In experiments on Co1 Fe1 Ni1 (alloy, Fm-3m), the shear modulus is 65 GPa (isotropic average from single-crystal sound velocities). In experiments on Co1 Fe1 Ni1 (fcc, Fm-3m), the Young's modulus is 162.3 GPa (tensile test).
Task: estimate the MEAM (force field) result for Co1 Fe1 Ni1 [C2/m, #12].
Answer: shear modulus (Hill average) 78.80 GPa and Young's modulus (Hill average) 209.2 GPa

Q: What does PET-OMat-S+D3(BJ) (machine-learned potential) give for a neutral Zn vacancy defect (Vac_Zn) in ordered Mg₀.₅Zn₀.₅Se [P3m1, #156] (36-atom simulation cell, with respect to the elemental phases)?
A: The formation energy is 3.4 eV.